First-principles data

We ran BLYP on 1T-TiS2 (P-3m1) (remark: it relaxed far from the starting structure) and found that its theoretical bandgap energy is 0.3 eV. In the lab, it shows an optical gap of 0.7 eV (C6 (CdI2 type), 298 K, near-stoichiometric, slightly Ti-rich).
When pyrite cobalt disulphide is calculated with revPBE, the lattice parameter a is 5.548 angstrom. In experiments on it, a = 5.535 Å.
When Ta4AlC3 MAX phase is calculated with BEEF-vdW, the atomic volume is 13 Å³ per atom. In experiments on it, the volume is 12.64 Å³/atom (293 K, diffraction).
When Li2CdGeS4 (Pmn21) (on the r2SCAN structure) is calculated with GLLB-SC, the theoretical bandgap energy is 4.1 eV. In the lab, it shows a band gap of 3.15 eV.
We ran r²SCAN+D4 on Ba2BiInS5 (Cmc21, no. 36) and found that its atomic volume is 27 Å³ per atom. Experiment gives it a volume of 27.36 Å³/atom (293 K, diffraction).
We ran LDA on stibnite Sb2S3 (Pnma) and found that its longitudinal sound speed is 3.63 km/s, its transverse sound speed cT is 2.05 km/s and its Debye temperature is 233 K. In experiments on Sb2S3 (Pnma), the Debye temperature is 310 K (orthorhombic).
We ran PBE+D3 on D88 pentatitanium trisilicide and found that its lattice parameter a is 7.373 angstrom and its c lattice constant is 5.041 angstrom. Experimentally, it has a = 7.475, c = 5.162 Å (D8_8).
We ran vdW-DF3-opt2 on B2 cobalt monoaluminide and found that its atomic volume is 11 Å³ per atom.
When NaCaB5O6(OH)6·5H2O (P-1) is calculated with r2SCAN, the K0 is 38 GPa.
When sodium wolframate (Fd-3m, no. 227) is calculated with r2SCAN, the lattice parameter a is 9.074 angstrom. When it is measured, a = 9.13 Å (298 K, time-of-flight neutron powder diffraction).
We ran SCAN on 3C-carborundum and found that its C33 is 414 GPa, its C44 is 262 GPa and its C66 is 262 GPa. In experiments on it, the C44 is 236 GPa.
We ran BEEF-vdW on monoclinic thallium gallium selenide and found that its lattice parameter a is 11.101 angstrom, its b-axis lattice constant is 11.076 angstrom, its c lattice constant is 16.274 angstrom and its lattice angle β is 99.89 degrees. Experiment gives TlGaSe2 (C2/c) a = 10.772, b = 10.771, c = 15.636 Å (monoclinic layered, literature crystal structure, on the paper's own axes).